According to r²SCAN, MnFePd2Ni4 (Pmm2) has a lattice parameter along the a axis of 3.647 Å, a b of 3.675 Å, a c of 7.333 Å, a ρ of 9.434 g/cm3 and an average nearest-neighbour interatomic distance of 2.543 Å. According to r²SCAN, orthorhombic Al<sub>5</sub>N<sub>3</sub>O<sub>3</sub> (Pmm2) has a lattice parameter along the a axis of 3.057 Å, a b of 9.286 Å, a c of 4.367 Å, a ρ of 3.014 g/cm3 and an average nearest-neighbour interatomic distance of 1.792 Å. At the r²SCAN level, monoclinic Ta<sub>2</sub>IrNi<sub>8</sub> (C2/m) (-0.75% (001) biaxial strain) shows a lattice parameter along the a axis of 13.12 Å, a b of 3.609 Å, a c of 5.714 Å, a ρ of 12.96 g/cm3, an average nearest-neighbour interatomic distance of 2.491 Å and a minimum first-shell distance around Ni of 2.446 Å. According to HSE, hexagonal CsPbGeO<sub>3</sub>F (P-6m2) has a lattice parameter along the a axis of 5.990 Å, a c of 4.855 Å, a ρ of 5.280 g/cm3 and an average nearest-neighbour interatomic distance of 2.083 Å. As measured, unstrained TiSe2 (1T, P-3m1) has a = 3.536, c = 6.021 Å (powder X-ray diffraction). As measured, unstrained TiSe2 (hexagonal, P-3m1) has a density of 5.26 g/cm³. According to r2SCAN+D3(BJ), 1T-TiSe2 (P-3m1) (+1.5% uniaxial strain along [11-20]) has a lattice parameter along the a axis of 3.543 Å, a c of 6.001 Å, a ρ of 5.193 g/cm3, an average nearest-neighbour interatomic distance of 2.543 Å, a minimum first-shell distance around Se of 2.543 Å and a d<sub>max</sub> from Se to its first coordination shell of 2.555 Å. Experimentally, C5H4N2O2 (P21/m) has a = 6.008, b = 6.352, c = 7.483 Å (single crystal, 293 K, single-crystal X-ray diffraction, on the paper's own axes). At the r2SCAN+D3(BJ) level, monoclinic C<sub>5</sub>H<sub>4</sub>N<sub>2</sub>O<sub>2</sub> (P2<sub>1</sub>/m) (at p = 3 GPa) shows a lattice parameter along the a axis of 5.683 Å, a b of 5.595 Å, a c of 7.334 Å, a ρ of 1.891 g/cm3, an average nearest-neighbour interatomic distance of 1.155 Å and a minimum first-shell distance around O of 1.060 Å. At the r²SCAN level, orthorhombic MnGa<sub>2</sub>SbO<sub>8</sub> (Cmmm) shows a lattice parameter along the a axis of 6.325 Å, a b of 6.462 Å, a c of 5.985 Å, a ρ of 6.029 g/cm3, an average nearest-neighbour interatomic distance of 1.904 Å and a minimum first-shell distance around O of 1.858 Å. According to r²SCAN, tetragonal Ca<sub>2</sub>Ir<sub>4</sub>InGe<sub>3</sub> (P-4m2) has a lattice parameter along the a axis of 4.208 Å, a c of 10.55 Å, a ρ of 10.50 g/cm3 and an average nearest-neighbour interatomic distance of 2.630 Å.